r2SCAN+U predicts that Li2MnBr4 [Cmmm] has a volume of 23.9 Å³/atom.
GGA-PBE gives SnPdTm [No. 62] a volume of 21.8 Å³/atom.
r²SCAN predicts that Al<sub>2</sub>Ti<sub>2</sub>ZrHf [No. 187] has a volume of 18.3 Å³/atom.
r2SCAN+D4 predicts that Hg<sub>3</sub>SeS<sub>2</sub> [No. 5] has a volume of 25.2 Å³/atom.
r²SCAN gives PaYRa<sub>2</sub>O<sub>6</sub> [No. 128] a volume of 17.4 Å³/atom.
r2SCAN+D4 gives AcOBr (actinium oxybromide) [No. 129] a volume of 22.9 Å³/atom. Measurements on it find a volume of 22.62 Å³/atom (diffraction).
r²SCAN gives RhNb<sub>4</sub>P [No. 124] a volume of 16.4 Å³/atom.
r2SCAN+rVV10 predicts that ScCs<sub>3</sub>Cl<sub>6</sub> [No. 14] has a volume of 35.2 Å³/atom. When ScCs3Cl6 (Fm-3m) is measured, the volume is 34.44 Å³/atom (293 K, diffraction).
r²SCAN gives Z phase (TaCrN) a volume of 11.1 Å³/atom.
GGA-PBE gives ScBa<sub>2</sub>O<sub>3</sub>F [No. 129] a volume of 17.1 Å³/atom.
r2SCAN+D4 predicts that IrTeCl [No. 164] has a volume of 23.9 Å³/atom.
r²SCAN predicts that SnZrLi [No. 194] (no spin) has a volume of 19.6 Å³/atom.
r2SCAN+D4 predicts that SbH2SCl3 [P21/m] has a volume of 23.9 Å³/atom.
r2SCAN+D4 predicts that GeS<sub>2</sub>Br<sub>6</sub>F<sub>6</sub> [No. 147] has a volume of 23.1 Å³/atom.
GGA-PBE predicts that zircon-type samarium chromate(V) has a volume of 14.2 Å³/atom. Experiment gives it a volume of 13.88 Å³/atom (diffraction).
r2SCAN+U gives CrYSiO<sub>5</sub> [No. 15] a volume of 11.2 Å³/atom.
r2SCAN+rVV10 predicts that Mn<sub>2</sub>NaAsTe [No. 10] has a volume of 24.0 Å³/atom.
r2SCAN+rVV10 predicts that Na2MoCl4 [P4/mmm] has a volume of 23.3 Å³/atom.
r2SCAN+rVV10 predicts that NaCs<sub>2</sub>Sb [No. 216] has a volume of 39.8 Å³/atom.
r²SCAN predicts that LaPtSn [P-6m2] has a volume of 25.0 Å³/atom. When LaPtSn (Pnma) is measured, the volume is 23.63 Å³/atom (diffraction).
r²SCAN predicts that SnMn [No. 194] has a volume of 20.8 Å³/atom.
r2SCAN+D4 predicts that ε-molybdenum trioxide has a volume of 12.6 Å³/atom. As measured, MoO3 (Pnma) has a volume of 12.68 Å³/atom (diffraction).
r²SCAN predicts that NaSbTe<sub>2</sub> [No. 9] has a volume of 34.2 Å³/atom.
r²SCAN predicts that GaVB<sub>2</sub> [No. 156] has a volume of 10.6 Å³/atom.